{"formula": "TaWCN", "sg": "P3m1, trigonal", "xc": "PBEsol", "bulk modulus [GPa]": 378}
{"formula": "ZrSiC2", "sg": "Cm", "case": "-2% uniaxial strain along [001]", "xc": "PBE", "energy relative to the unstrained cell [meV/atom]": 5.094, "uniaxial stress, positive in tension [GPa]": -6.561}
{"formula": "HfWTi2O8", "sg": "Pmm2, orthorhombic", "case": "(001)-plane biaxial strain: +1.5%, cell clamped out of plane", "xc": "LDA", "density of states within about 0.4 eV of the Fermi level [states/eV per atom]": 0.157}
{"formula": "TaWS3Te", "sg": "P3m1, trigonal", "xc": "WC", "density of states within about 0.2 eV of the Fermi level [states/eV per atom]": 0.431}
{"formula": "1T-tin diselenide", "case": "under uniaxial strain of +2% in the [1-100] direction", "experimental value": "unstrained SnSe2 (P-3m1): volume = 25.64 Å³/atom (diffraction)", "xc": "rev-vdW-DF2", "volume [Å³/atom]": 27.0}
{"formula": "ordered Ta0.4Nb0.6N", "sg": "C2/m, monoclinic", "case": "2 GPa", "xc": "r2SCAN", "lattice constant a [Å]": 10.33, "lattice constant b [Å]": 3.077, "lattice constant c [Å]": 7.861, "density [g/cm³]": 11.03, "mean distance to the nearest neighbour [Å]": 2.154, "shortest distance from N to its first shell of neighbours [Å]": 2.117}
{"formula": "Cd3SSeTe", "sg": "P3m1, trigonal", "xc": "r2SCAN", "computed smallest direct gap [eV]": 0.438}
{"formula": "wurtzite GaN", "sg": "P63mc", "case": "at 12 GPa", "experimental value": "GaN (P63mc) at ambient pressure: highest zone-centre phonon = 692 cm⁻¹ (300 K, inelastic x-ray scattering)", "xc": "PBEsol", "remark": "without LO-TO splitting", "highest zone-center phonon [cm-1]": 729}
{"formula": "Ni3Pd", "sg": "Cmmm", "xc": "WC", "mean Fermi velocity [10⁵ m/s]": 2.792, "spin polarisation near the Fermi level [%]": -66.37, "largest spin moment on one atom [μB]": 0.706}
{"formula": "ScGa2B3N6", "sg": "Cm, monoclinic", "xc": "HSE06", "computed band gap [eV]": 3.78}
{"formula": "SnGeSSe", "sg": "R3m", "xc": "SCAN", "volume [Å³/atom]": 24.4}
{"formula": "zinc-blende mercury selenide", "sg": "F-43m, cubic", "experimental value": "density = 8.25 g/cm³ (sphalerite), a = 6.08 Å (zincblende)", "xc": "r2SCAN", "density [g/cm³]": 7.816, "mean distance to the nearest neighbour [Å]": 2.682, "lattice constant a [Å]": 6.194, "mean distance from the Se site to its 4 nearest neighbours [Å]": 2.682}
{"formula": "zinc-blende aluminum nitride", "case": "-0.8% biaxial strain parallel to (110)", "xc": "PBE", "energy relative to the unstrained cell [meV/atom]": 1.977, "mean in-plane stress, positive in tension [GPa]": -3.617}
{"formula": "LaNiGa2", "sg": "Cmmm, orthorhombic", "case": "12 GPa", "xc": "PBEsol", "density of states within about 0.2 eV of the Fermi level [states/eV per atom]": 0.679}
{"formula": "SrCaNb2O6", "sg": "P4/mmm, tetragonal", "xc": "PBEsol", "volume [Å³/atom]": 12.8}
{"formula": "delta-zirconium dihydride", "sg": "Fm-3m, cubic", "xc": "r2SCAN", "computed band gap [eV]": 0.00}
{"formula": "Sn2Si4C3Ge3", "sg": "P3m1, trigonal", "case": "+3.6% biaxial strain parallel to (0001)", "xc": "rev-vdW-DF2", "volume [Å³/atom]": 18.6}
{"formula": "ordered Cd0.2Zn0.8Te", "sg": "I-4m2, tetragonal", "case": "under uniaxial strain of +0.5% in the [001] direction", "xc": "PBE", "electron effective mass [m_e]": 0.09}
{"formula": "Pb2SnS2Se", "sg": "Imm2, orthorhombic", "case": "+1.5% biaxial strain parallel to (001)", "xc": "LDA", "computed band gap [eV]": 0.00}
{"formula": "CuIn2O4", "sg": "Fd-3m", "experimental value": "CuIn2O4 (I4/mmm): volume = 13.51 Å³/atom (diffraction)", "xc": "PBEsol", "volume [Å³/atom]": 12.7}
{"formula": "Pt6PbSb", "sg": "P4/mmm", "xc": "MACE-MPA-0 (machine-learned potential)", "shear modulus (Hill average) [GPa]": 24.68, "Young's modulus (Hill average) [GPa]": 70.90, "elastic constant C11 [GPa]": 212.8, "elastic constant C12 [GPa]": 174.9, "elastic constant C13 [GPa]": 169.5, "elastic constant C33 [GPa]": 224.1}
{"formula": "NbSn2O6", "sg": "P-3m1, trigonal", "xc": "r2SCAN", "remark": "doubtful: it includes the strain energy of another functional's geometry", "formation energy [eV/atom]": -1.93}
{"formula": "LuAlN2", "sg": "I41/amd", "xc": "PBE", "volume [Å³/atom]": 11.3}
{"formula": "ordered Sn0.6Ge0.2Si0.2", "sg": "R3m, rhombohedral", "case": "-2% biaxial strain parallel to (0001)", "xc": "LDA", "computed band gap [eV]": 0.00}